K$_{3}$NaTeSeO$_{8}$ (space group No. 156) by r2SCAN (remark: doubtful) → harmonic average of the effective mass of holes over crystal directions 3.754 m_e
Ge$_{2}$Si (space group No. 156), point defect In$_{\mathrm{Ge}}$ (site 6 of 8), with 3.12% indium by PBE → lattice parameter along the a axis 4.018 angstrom, unit cell dimension c 19.64 angstrom, avg. dopant–NN distance (4 neighbors) 2.561 angstrom, ΔV/V (per-atom volumes) 0.973 %
CuAu-ordered In$_{0.5}$Ga$_{0.5}$Sb, point defect Ga$_{\mathrm{Sb}}^{0}$, supercell size: 32 atoms by PBEsol → avg. 1NN radial relaxation around the defect (+ outward, − inward) -0.186 angstrom, largest displacement magnitude among host-lattice atoms 0.222 angstrom
Zr$_{3}$CN$_{2}$ (space group No. 164) by PBE → density of states within about 0.4 eV of the Fermi energy 0.302 states/eV per atom
CuPt-ordered In$_{0.5}$Al$_{0.5}$P(11$\bar{2}$0) surface, t$_{film}$ = 8.0 Å by PBEsol → VBM depth below vacuum 5.55 eV
HfZr$_{2}$N$_{3}$ (space group No. 164) by vdW-DF2 → computed band-gap energy 0.00 eV
Bi2Te3 (space group R-3m) by HSE06 → computed band-gap energy 0.56 eV; vs lab value: band gap = 0.14 eV (rhombohedral, ceramic, 300 K, FTIR optical absorption)
In$_{2}$PO$_{5}$ (space group No. 2), point defect As$_{\mathrm{O}}$ (site 1 of 5), on 1 of 20 sublattice sites by revPBE+D3(BJ) → net spin magnetization integrated over the cell 1 Bohr magnetons, max. atomic spin moment m$_{s}$ 0.749 Bohr magnetons
ordered KBr$_{0.5}$Cl$_{0.5}$ (space group No. 123) by LDA (remark: doubtful: it includes the strain energy of another functional's geometry) → E$_{mix}$ (ref. KCl and KBr, both Fm$\bar{3}$m) 10.81 meV atom⁻¹
PtCoO$_{2}$(11$\bar{2}$0) surface (space group No. 166), t$_{film}$ = 4.2 Å by r2SCAN (remark: doubtful: it includes the strain energy of another functional's geometry) → specific surface energy 2.09 J/m^2
HfTaSe$_{4}$ (space group No. 10), two-dimensional (2D) nanosheet, 2-layer by LDA → electron work function 5.16 eV
InGaAsSb(11$\bar{2}$0) surface (space group No. 160), t$_{film}$ = 6.4 Å by LDA → VBM depth below vacuum 4.98 eV
ordered In$_{0.5}$Ga$_{0.5}$N (space group No. 156), point defect Zn$_{\mathrm{Ga}}$, on 1 of 9 sublattice sites by AM05 (remark: doubtful: it includes the strain energy of another functional's geometry) → substitution energy 2.02 eV
Li$_{2}$AuP(0001) surface (space group No. 194), t$_{film}$ = 11.7 Å by LDA → density of states within about 0.2 eV of the Fermi energy 0.081 states/eV per atom
alpha-GaN(10$\bar{1}$0) surface, t$_{film}$ = 5.6 Å by LDA (remark: doubtful: it includes the strain energy of another functional's geometry) → specific surface energy 1.68 J/m^2
PbSb2O6-type SrSb2O6 (space group P-31m), (11-20) surface, 10.7 Å film by PBE → VBM depth below vacuum 7.11 eV
VTaC$_{2}$ (space group No. 123) by SevenNet-0 (machine-learned potential) → C44 73.76 GPa, Poisson's ratio (Voigt–Reuss–Hill average) 0.354, longitudinal sound speed in the polycrystalline material 6.726 km/s, aggregate shear-wave velocity V$_{S}$ 3.195 km/s, elastic-constant Debye temperature T$_{D}$ 492.9 K
sylvanite AuAgTe$_{4}$, point defect Ag$_{\mathrm{Au}}^{0}$, supercell size: 24 atoms, reference: pure elements by r2SCAN (remark: doubtful: it includes the strain energy of another functional's geometry) → energy of formation 0.43 eV
CdZn$_{5}$O$_{6}$ (space group No. 146), point defect Vac$_{\mathrm{O}}^{0}$ (site 3 of 4), supercell size: 24 atoms by PBEsol+D3(BJ) → computed widest band gap in the vicinity of the Fermi level 1.297 eV, computed energy gap between occupied and unoccupied states 1.297 eV
B$_{2}$NP(11$\bar{2}$0) surface (space group No. 156), t$_{film}$ = 8.7 Å by optB88-vdW (remark: doubtful: it includes the strain energy of another functional's geometry) → specific surface energy 0.13 J/m^2
HfAl (space group No. 123), point defect Vac$_{\mathrm{Al}}^{0}$, supercell size: 32 atoms by r2SCAN → avg. 1NN radial relaxation around the defect (+ outward, − inward) 0.005 angstrom, largest displacement magnitude among host-lattice atoms 0.064 angstrom
open-framework Si (Si24), (001) surface plane, H-terminated 6.4 Å slab by PBE → electron affinity (EA) 3.81 eV
NbMo$_{2}$ (space group No. 164), point defect Vac$_{\mathrm{Nb}}^{0}$, in the molybdenum-rich limit, using a cell of 27 atoms by r2SCAN → energy of formation 3.38 eV
NbWSSe$_{3}$ (space group No. 156), point defect Vac$_{\mathrm{Se}}^{0}$ (site 2 of 3), supercell size: 24 atoms, reference: pure elements by PET-MAD-S 1.6 (machine-learned potential) (remark: doubtful: it includes the strain energy of another functional's geometry) → energy of formation 3.57 eV